Calculations on cubic perovskite PbSnO3 (space group Pm-3m) (at 6 GPa) with BLYP yield an average volume per atom of 14 A^3/atom. When PbSnO3 (Fd-3m) at ambient pressure is measured, the volume is 15.39 Å³/atom (diffraction).
Calculations on NbYSe4 (space group P-4m2) with revTPSS (remark: doubtful) yield an electronic density of states near the Fermi level (within about 0.2 eV) of 0.226 states/eV per atom.
With PBE, we obtain for TaSbS5 (space group Cmcm) an electronic density of states near the Fermi level (within about 0.4 eV) of 0.668 states/eV per atom.
Calculations on ordered Cd0.5Hg0.5S (space group P3m1) with r²SCAN+rVV10 (remark: without LO-TO splitting) yield an ω_max(Γ) of 296 cm⁻¹.
Calculations on InS (space group P63/mmc) with PBE+D3(BJ) yield a minimum optical phonon frequency ω_min at the Γ point (imaginary modes negative) of 24.89 cm⁻¹.
Calculations on Ga2ZnTe4 (space group I-4) (in the CdGa2Te4 lattice) with HSE06@PBE yield a calculated minimum direct band gap of 1.435 eV. When unstrained Ga2ZnTe4 (defect chalcopyrite, I-4) is measured, the band gap is 1.35 eV (298 K, structure uncertain).
Calculations on ordered Ba0.5Sr0.5TiO3 (space group P4/mmm) (-1.5% equibiaxial strain in (001)) with LDA yield a conduction-band effective mass of 0.52 m_0.
Calculations on TaNbTiVO8 (space group Cm) with HSEsol yield a largest atomic spin magnetic moment of 1.421 μ_B.
With r2SCAN, we obtain for ZnCd2S3 (space group I-4m2) a lattice parameter a of 4.018 Å, a lattice constant c of 17.35 Å, a crystal density of 4.581 g cm⁻³, a ⟨dNN⟩ of 2.449 Å, a minimum first-shell distance around Cd of 2.533 Å and a longest Cd bond length in the first coordination shell of 2.536 Å.
With PBE, we obtain for Pb3Sn2Se2Te3 (space group I4mm) (at 6 GPa) an average volume per atom of 29 A^3/atom.
With PET-OMat-S (machine-learned potential), we obtain for Cd3HgZn2S6 (space group Cm) (+2.4% uniaxial strain along [100]) a ΔE vs. the undeformed cell of 2.622 meV atom⁻¹ and a uniaxial stress (tension positive) of 1.456 GPa.
With optB88-vdW, we obtain for ordered CuS0.5Te0.5 (space group Cm) (in the Mn2STe lattice) an electronic density of states near the Fermi level (within about 0.4 eV) of 0.885 states/eV per atom.
With PET-OMat-S (machine-learned potential), we obtain for Ru2W (space group P-3m1) an average volume per atom of 15 A^3/atom.
Calculations on GaSe (space group P-6m2) with GW (G₀W₀@PBE) yield a calculated bandgap of 1.6 eV. Experiment gives GaSe (P-6m2) a band gap of 2.0 eV (300 K).
Calculations on In2Sn3O6 (space group I4/mmm) with r2SCAN yield a ΔEf of -1.1 eV/atom.
Calculations on ordered Al0.25Ga0.75P (space group P-43m) with r2SCAN yield an average volume per atom of 21 A^3/atom.